Simulation summary

formula; symmetry; case; functional; remark; result; observed
TaZr₂C₃; I4/mmm, tetragonal; -; GGA-PBE; -; volume per atom 12.4 Å³ per atom; -
ordered Sn₀.₅Si₁.₅GeC; P3m1, trigonal; -; GGA-PBE; -; volume per atom 16.3 Å³ per atom; -
Zr2CN; P4/mmm; -3% uniaxial strain along [001]; GGA-PBE; without LO-TO splitting; highest phonon wavenumber at q = 0 (without LO–TO splitting) 583 1/cm; -
ordered MoSe₁.₅Te₀.₅; -; two-dimensional (2D) nanosheet; GGA-PBE; -; ΔHf -0.57 eV atom⁻¹; -
Ti₂NaCAs; P4mm, tetragonal; -3.6% [100] uniaxial strain; GGA-PBE; doubtful; electronic density of states near the Fermi level (within about 0.2 eV) 0.490 states/eV per atom; -
Co₂Sr₂O₅; P4/mmm, tetragonal; ISPIN = 1; GGA-PBE; -; "unit cell dimension a 5.365 angstrom; cell parameter along the c axis 3.786 angstrom; calculated density 5.686 g/cc; average nearest-neighbor distance 2.040 angstrom"; -
Fe₂LaCeGe₂; P4mm, tetragonal; -; MS2; doubtful; electronic density of states near the Fermi level (within about 0.2 eV) 0.728 states/eV per atom; -
ordered Sc₀.₅In₀.₅N; R3̄m, rhombohedral; -3% [0001] uniaxial strain; optB88-vdW; -; "E(ε) − E(0) 10.55 meV per atom; uniaxial stress (tension positive) -9.021 GPa"; -
LiYAgP2; Pmmm; -; vdW-DF-cx; -; computed E_gap 0.00 eV; -
BiSbSe3; Cc; -; GGA-PBE; -; ΔHf -0.24 eV atom⁻¹; -
Nb₂TaPO₁₀; P4mm, tetragonal; -; GGA-PBEsol; -; "calculated density 3.996 g/cc; average nearest-neighbor distance 1.777 angstrom; unit cell dimension a 5.025 angstrom; cell parameter along the c axis 9.179 angstrom; ⟨d⟩ from the P site to its 5 NNs 1.651 angstrom"; -
CrWO₆; -; two-dimensional (2D) nanosheet; r2SCAN+rVV10; doubtful; E_vac − E_VBM 9.34 eV; -
Co₂Pd₄Si₃; Amm2, orthorhombic; -; r2SCAN+rVV10; -; "electronic density of states near the Fermi level (within about 0.2 eV) 0.370 states/eV per atom; spin polarization around the Fermi energy -43.40 %; highest spin moment of any atom 1.114 Bohr magnetons"; -
ordered Hf₀.₅Zr₀.₅O₂; P4̄m2, tetragonal; +1.5% biaxial strain parallel to (001); DFT-LDA; -; "unit cell dimension a 3.598 angstrom; cell parameter along the c axis 5.065 angstrom; calculated density 8.452 g/cc; average nearest-neighbor distance 2.077 angstrom; shortest bond length from Hf to its first coordination sphere 2.071 angstrom; distance from Hf to its farthest first-shell neighbor 2.332 angstrom"; -
ordered Zr₀.₅Ti₀.₅SnTe₄; P2/m, monoclinic; -0.8% biaxial strain parallel to (100); PBE+D3(BJ); -; "electronic density of states near the Fermi level (within about 0.4 eV) 0.552 states/eV per atom; E(ε) − E(0) 0.882 meV per atom; average in-plane normal stress (+ tensile, − compressive) -0.482 GPa"; -
Ca6MgTl; R-3m; +1.5% biaxial strain in the (0001) plane; SevenNet-l3i5 (machine-learned potential); -; "E(ε) − E(0) 1.933 meV per atom; average in-plane normal stress (+ tensile, − compressive) 0.588 GPa"; -
ordered Ge₀.₅Si₀.₅O₂; P2, monoclinic; -; HSE; -; computed E_gap 6.08 eV; -
4H-silicon; P6₃/mmc, hexagonal; -; HSE06@PBE; -; computed E_gap 1.13 eV; Si (diamond, Fd-3m): band gap = 1.11 eV (298 K)
WSSe; -; two-dimensional (2D) nanosheet; GGA-PBE; doubtful; E_vac − EF 4.87 eV; -
Al₃B₅Si; Amm2, orthorhombic; -; GGA-PBE; -; volume per atom 10.1 Å³ per atom; -
B4 magnesium oxide; -; -; GGA-PBE; -; volume per atom 12.1 Å³ per atom; MgO (Fm-3m): volume = 9.31 Å³/atom (296 K, diffraction)
ordered Hf₀.₅Zr₀.₅Si₀.₅Ge₀.₅O₄; I4̄m2, tetragonal; +1.5% [110] uniaxial strain; GGA-PBE; -; "E(ε) − E(0) 1.089 meV per atom; uniaxial stress (tension positive) 2.167 GPa"; -
CdI2-type FeBr2; P-3m1; -1% uniaxial strain along [11-20]; r2SCAN+rVV10; -; "electronic density of states near the Fermi level (within about 0.2 eV) 0.799 states/eV per atom; average electron speed at the Fermi level 1.602 10⁵ m/s; spin polarization around the Fermi energy -100 %; highest spin moment of any atom 3.575 Bohr magnetons"; unstrained FeBr2 (hexagonal, P-3m1): ordered moment = 4.4 μB (for Fe, neutron diffraction)
CdSn3O4; P4mm; -; PBE+D3(BJ); -; "unit cell dimension a 3.916 angstrom; cell parameter along the c axis 9.197 angstrom; calculated density 6.271 g/cc; average nearest-neighbor distance 2.230 angstrom"; -
TiPtSi; F-43m; -1% uniaxial strain along [001]; CHGNet 0.3.0 (machine-learned potential); -; volume per atom 17.0 Å³ per atom; -
ordered Sn₀.₁Si₀.₄Ge₀.₅; I4̄m2, tetragonal; -; PET-OMAD-S (machine-learned potential); -; ΔHf 0.04 eV atom⁻¹; -
ordered LiTa₀.₅Nb₀.₅O₃; R3, rhombohedral; +2% biaxial strain parallel to (0001); GGA-PBEsol; -; computed E_gap 3.42 eV; -
GeV₃C₃Sn; Pmm2, orthorhombic; -; r²SCAN; -; volume per atom 14.6 Å³ per atom; -
AlSc₅N₆; P3m1, trigonal; keeping the Ga₅AlN₆ lattice; HSE06+D3(BJ)-ATM; -; computed E_gap 3.97 eV; -
ordered Ca₀.₅Ba₀.₅HfO₃; Amm2, orthorhombic; -; HSE06@PBE; -; computed E_gap 5.56 eV; -
Al₂Ni₃Sb₂; Cm, monoclinic; -; GGA-PBE; -; "unit cell dimension a 11.76 angstrom; b lattice parameter 3.940 angstrom; cell parameter along the c axis 5.096 angstrom; calculated density 6.912 g/cc; average nearest-neighbor distance 2.500 angstrom; lattice parameter β (conventional cell) 105.4 °"; -
Re₃N; P6̄m2, hexagonal; +2% biaxial strain parallel to (112̄0); PET-OMAD-S (machine-learned potential); -; volume per atom 12.4 Å³ per atom; -